First-principles data

Measurements on B4C (R-3m) find a formation enthalpy of -71.1 kJ/mol (298.15 K). At the PBE+D3 level, rhombohedral B₄C shows a heat of formation of -0.03 eV atom⁻¹.
Experimentally, FeSe (P4/nmm) has a formation enthalpy of -69 kJ/mol, or -0.358 eV/atom (298 K). At the vdW-DF2 level, β-FeSe (P4/nmm) shows a heat of formation of -0.28 eV atom⁻¹.
Experiment gives InAgTe2 (I-42d) a formation enthalpy of -115 kJ/mol, or -0.298 eV per atom (at 298 K, by electromotive force measurements). At the rev-vdW-DF2 level, InAgTe₂ (I4̄2d) shows a heat of formation of -0.21 eV atom⁻¹.
Experiment gives MoO3 (Pnma) a formation enthalpy of -745.6 kJ/mol (MoO3 type, 298 K). At the vdW-DF2 level, α-MoO₃ shows a heat of formation of -2.23 eV atom⁻¹.